Calculated properties

r2SCAN+rVV10 run on TaNbP2 (P-6m2) finished: density of states within about 0.2 eV of the Fermi level = 0.152 states/eV per atom, mean Fermi velocity = 4.203 10⁵ m/s
MACE-MPA-0 (machine-learned potential) run on α-Si3N4, under biaxial strain of -1.5% in the (0001) plane finished: volume = 10.4 Å³ per atom [experiment: unstrained Si3N4 (P31c): volume = 10.49 Å³/atom (diffraction)]
DFT (PBEsol) run on In5GaTe2Se4, isolated sheet, +3% in-plane biaxial strain (remark: doubtful) finished: ionization potential = 5.76 eV
PET-OMat-S (machine-learned potential) run on CoAg (Pm-3m) finished: energy relative to the Cmmm structure = 57.20 meV/atom
r2SCAN meta-GGA run on LaTiNO2 (Pmma) finished: volume = 12.3 Å³ per atom
DFT (PBE) run on HgZnSn2O6 (R3), +2.4% biaxial strain in the (0001) plane, other dimensions held finished: mean distance to the nearest neighbour = 2.119 Å, shortest distance from O to its first shell of neighbours = 2.086 Å, longest distance from O to its first shell of neighbours = 2.489 Å
HSE06 hybrid DFT run on In2SSeTe, isolated sheet finished: calculated band gap = 0.00 eV
SevenNet-0 (machine-learned potential) run on HfMoN2 (P-3m1) finished: volume = 10.9 Å³ per atom
GFN1-xTB (tight binding) run on GeSi2N4 (P2_1/m) finished: volume = 11.8 Å³ per atom
DFT-LDA run on In2GaAlP4 (P3m1) (remark: doubtful: it includes the strain energy of another functional's geometry) finished: energy of formation = -0.31 eV per atom
DFT (PBE) run on CsLiH4SO5 (Cm), under biaxial strain of -1.5% in the (001) plane finished: volume = 13.1 Å³ per atom [experiment: unstrained CsLiH4SO5 (Cm): volume = 12.84 Å³/atom (diffraction)]
PW91 run on InNi3 (Cmmm), using the PdNi3 cell parameters finished: density of states within about 0.2 eV of the Fermi level = 0.999 states/eV per atom, spin polarisation near the Fermi level = -35.46 %, largest spin moment on one atom = 0.333 μB
MACE-MPA-0 (machine-learned potential) run on TaWMoRu (F-43m) finished: longitudinal speed of sound in a polycrystal = 5.348 km/s, transverse speed of sound in a polycrystal = 2.538 km/s, elastic Debye temperature = 338.1 K
DFT (PBEsol) run on Ti2CoCu (P4/mmm), under biaxial strain of +1% in the (100) plane finished: lattice constant c = 6.286 Å, density = 6.789 g/cm³, mean distance to the nearest neighbour = 2.568 Å, shortest distance from Cu to its first shell of neighbours = 2.642 Å, longest distance from Cu to its first shell of neighbours = 3.143 Å, strain normal to the (100) plane = -1.580 %
DFT (PBEsol) run on In3Ga2P5 (R3m) finished: lattice constant a = 4.030 Å, lattice constant c = 49.58 Å, density = 4.563 g/cm³, mean distance to the nearest neighbour = 2.438 Å, shortest distance from P to its first shell of neighbours = 2.350 Å, longest distance from P to its first shell of neighbours = 2.545 Å
r2SCAN meta-GGA run on Ti3CrCN3 (Cm) finished: lattice constant a = 9.909 Å, lattice constant b = 3.003 Å, lattice constant c = 5.169 Å, density = 5.477 g/cm³, mean distance to the nearest neighbour = 2.078 Å, β of the conventional cell = 100.3 °
rigid-ion Morse (force field) run on BaSr2Ti3O9 (P4/mmm), -1.5% axial strain in the [110] direction finished: volume = 12.2 Å³ per atom
PET-OMat-S (machine-learned potential) run on TiPt7Si5Ge3 (Pm), +2.25% axial strain in the [100] direction finished: volume = 16.1 Å³ per atom
DFT (PBE) run on Nb2AsP (Imm2), +1% uniaxial strain along [100] finished: longest distance from As to its first shell of neighbours = 2.630 Å, mean transverse strain = -0.311 %
HSE06 hybrid DFT run on SnI2, sheet, on the lattice of PbI2 finished: electron affinity = 3.73 eV
HSE06@PBE run on WMoS4, isolated sheet, -0.75% in-plane biaxial strain finished: electron affinity = 3.63 eV
MACE-MPA-0 (machine-learned potential) run on Y2CoMnO6 (P-6m2) (remark: without LO-TO splitting) finished: top optical phonon = 732 cm⁻¹ [experiment: Y2CoMnO6 (P21/c): highest zone-centre phonon = 634 cm⁻¹ (polycrystal, 10 K, Raman)]
DFT (PBE) run on ilmenite-type MnGeO3 (R-3), -1% axial strain in the [0001] direction finished: net moment = 0.00 μB per atom
DFT (PBEsol) run on CuWO3 (Pm-3m) finished: density of states within about 0.2 eV of the Fermi level = 0.230 states/eV per atom